Calculated properties

1. MgSnN₂ (#122), (110) surface plane, 8.5 Å film: TPSS calculated Eg 0.84 eV [lab value: bulk MgSnN2 (alloy, Fm-3m): band gap = 2.3 eV]
2. RbAlSe2 (Ama2): N12-SX calculated Eg 3.59 eV
3. HgZn₂Te₃ (#9), (010) surface plane, 19.8 Å film: HSE06 calculated Eg 1.68 eV
4. PtNiAgAl3 (P3m1), (11-20) surface, 5.8 Å film: HSE06 calculated Eg 0.00 eV
5. SbSeCl (C2/m), sheet, 1 layer: HSE06+D3 calculated Eg 1.83 eV
6. Ga2AlAsSb2 (P1): HSE06 calculated Eg 1.00 eV
7. Zr₃N (#167): HSEsol calculated Eg 0.00 eV
8. ScGa₂F₉ (#164): DD-r2SCANH calculated Eg 12.03 eV
9. TaCoNi2, (100) film, about 7 Å thick: r2SCAN calculated Eg 0.00 eV
10. Sc3CP (Cmcm): r2SCAN calculated Eg 0.00 eV
11. MoPtPdNi (#99), (110) surface plane, 7.7 Å film: EV93 calculated Eg 0.00 eV
12. La₂Sc₃ (#166), (112̄0) surface plane, 5.1 Å film: HSE06 calculated Eg 0.00 eV
13. TiCuSn₄ (#124), (101) surface plane, 8.4 Å film: r2SCAN calculated Eg 0.00 eV
14. Zr2VSe6 (R-3), sheet, 2 layers: HSE06+D3(BJ) (remark: doubtful) calculated Eg 0.23 eV
15. Ac2Cd2AsPO2 (Imma): DD-r2SCANH calculated Eg 2.05 eV
16. ZnAlSbTe (#160), (112̄0) surface plane, 8.7 Å film: HSE06 calculated Eg 1.94 eV